Simulation summary

zircon (ZrSiO₄), +4.5% (110) biaxial strain, out-of-plane dimension fixed
functional: DFT-r2SCAN
remark: without LO-TO splitting
highest optical phonon frequency at Γ: 889 cm⁻¹
observed: unstrained ZrSiO4 (zircon, tetragonal, I41/amd): highest zone-centre phonon 1008 cm⁻¹ (Raman spectroscopy)

omeiite (OsAs2) [Pnnm]
functional: M06
calculated band gap: 2.03 eV
observed: optical gap 0.9 eV (298 K, diffuse reflectance)

Ti3NbRu [R3m]
functional: MS0
V/N: 16.1 Å^3/atom

GaCu₅Zr [P4/mmm, No. 123]
functional: DFT-r2SCAN
V/N: 14.5 Å^3/atom

CuAlI4 [I-4]
functional: DFT-PBEsol
remark: without LO-TO splitting
highest optical phonon frequency at Γ: 322 cm⁻¹

Hg4MnSe2Te3 [Imm2]
functional: DFT-PBEsol
remark: not the ground state
bulk modulus B: 46 GPa

ordered In₀.₂₅Al₀.₇₅ [Cmmm, No. 65]
functional: DFT-PBEsol
V/N: 18.7 Å^3/atom

ordered In₀.₂₅Al₀.₇₅P [P3m1, No. 156]
functional: rSCAN
calculated E_g (direct): 2.135 eV